DFT results

DD-PBE0 gives Co substituting for In in zinc-blende InP (F-43m) (1 in 16) a computed E_LUMO − E_HOMO of 0.000 eV and a largest local spin magnetic moment μ_spin of 1.955 μB.

LDA (VWN) predicts that D019 Fe3Sn (P63/mmc) has a density of states N(E) averaged over approximately EF ± 0.4 eV of 0.845 states/eV per atom, a DOS spin polarization near EF of -26.52 % and a largest local spin magnetic moment μ_spin of 2.284 μB. Experiment gives Fe3Sn (P63/mmc) an ordered moment of 2.27 μB (single crystal, for Fe, 2 K, SQUID saturation magnetisation per Fe).

r2SCAN gives neutral V_Al (site 1 of 5) in ordered AlP0.8As0.2 (Cm, #8) (supercell size: 50 atoms, reference: pure elements) (remark: doubtful: the run may have ended in a false, metastable or unconverged electronic or spin state) an energy of formation of 5.12 eV.

rev-vdW-DF2 gives the (001) surface of Ta3W2Mo2 (P-1) (11.9 Å film) a density of states N(E) averaged over approximately EF ± 0.2 eV of 0.742 states/eV per atom.

PBEsol+U gives an InMnVF6(11-20) slab (P312, #149) (11.0 Å thick film) a net magnetic moment μ of 0.78 μB/atom.

HSE06 gives an ordered Mg0.2Zn0.8O(010) slab (Immm, #71) (6.4 Å thick film) a computed minimum vertical band gap of 2.775 eV. In the lab, Mg0.2Zn0.8O (alloy, Fm-3m) shows a smallest direct gap of 4.73 eV (film, abstract says band gap).

r2SCAN gives a TiTa2Ru4Al(11-20) slab (R-3m, #166) (8.7 Å thick film) a work function of 4.64 eV.

PET-OMAD-S (machine-learned potential) predicts that WRh8 (I4/mmm) has a lowest optical-branch frequency at the BZ center (negative for an imaginary mode) of 134.8 cm-1.

PBEsol predicts that a neutral Sb vacancy in Pt2BiSb (P-6m2) (32-atom cell, from the pure elements) has an energy of formation of 1.95 eV.

r2SCAN predicts that YbCu4Al8 (Immm, #71) has an a-axis lattice constant of 5.082 angstrom, a length of lattice vector b of 8.728 angstrom and a cell length c of 8.728 angstrom.

LDA predicts that Ta substituting for Co in Heusler TiCo2Al (Fm-3m) (1 in 16) (remark: doubtful: it includes the strain energy of another functional's geometry) has an energy of substitution of 2.90 eV.

SCAN+rVV10 gives ScPd6PbGe (P-6) a density of states N(E) averaged over approximately EF ± 0.4 eV of 0.309 states/eV per atom and a ΔE_mix vs. P-62m ScPd6Ge2 and P-62m ScPd6Pb2 of 13.87 meV/atom.

HSE06 gives Ca2LaTaO6 (R-3) a computed widest DOS gap near the Fermi level EF of 5.374 eV and a computed E_LUMO − E_HOMO of 5.374 eV.

PBEsol predicts that S_O (next to 2 As and 1 Ru) in RuAsO4 (I41md, #109) (1 out of 16) (remark: doubtful: the cell isn't fully relaxed) has an energy of substitution of 3.10 eV.

PET-MAD-S 1.6 (machine-learned potential) predicts that Nb2W8Mo (C2/m, #12) has a ΔHf of -0.02 eV per atom.

r2SCAN predicts that Mg4Sn3GeN8 (P1) has a volume of 13.3 Å³/atom.

Stillinger-Weber (force field) gives ordered Hg0.75Zn0.25Te (I-42m, #121) an elastic modulus C44 of 18.89 GPa, a Poisson's ratio (Voigt–Reuss–Hill average) of 0.343, a longitudinal wave speed cL in a polycrystal of 2.944 km s⁻¹, an isotropic aggregate VS of 1.440 km s⁻¹ and a Debye temperature ΘD from the average sound velocity of 151.2 K.

r2SCAN predicts that Zr substituting for Ti in Ti2NbSi2 (P4/mbm) (1 in 12) has a density of states N(E) averaged over approximately EF ± 0.4 eV of 0.482 states/eV per atom.

PBEsol predicts that neutral Vac_O (site 2 of 2) in Nb2VO6 (P42/mnm, #136) (supercell size: 36 atoms, reference: pure elements) (remark: not the ground state) has an energy of formation of 5.35 eV.

r2SCAN predicts that Sn_Pt in CaF2-type platinum dialuminide (1 out of 16) has a density of states N(E) averaged over approximately EF ± 0.4 eV of 0.349 states/eV per atom.

HSE06 gives As_S (site 1 of 3) in orthorhombic copper zinc silicon sulfide (1 out of 16) a computed widest DOS gap near the Fermi level EF of 1.479 eV, a computed E_LUMO − E_HOMO of 0.692 eV, a net μ_spin per cell of 1 μB and a largest local spin magnetic moment μ_spin of 0.228 μB. Measurements on undoped Cu2ZnSiS4 (wurtz-stannite, Pmn21) find a band gap of 2.97 eV (300 K, indirect).

PBEsol gives neutral V_Li (6-fold site) in Li4CdP2 (R-3m, #166) (supercell size: 28 atoms, reference: pure elements) an energy of formation of 2.04 eV.

HSE06 predicts that Cl substituting for O in CdO (I4/mcm) (1 in 16) (remark: doubtful: it includes the strain energy of another functional's geometry) has an energy of substitution of 1.28 eV.

r2SCAN+rVV10 predicts that neutral Co_Sn (next to 2 Ag, 1 Au, 3 Co and 3 Sn) in Co2AuAgSn4 (P2/m, #10) (simulation box of 32 atoms) (remark: doubtful: the cells may be in different spin or electronic states, so their differences needn't come from the stated change) has a density of states N(E) averaged over approximately EF ± 0.4 eV of 0.580 states/eV per atom, a DOS spin polarization near EF of -7.16 % and a net μ_spin per cell of 4.096 μB.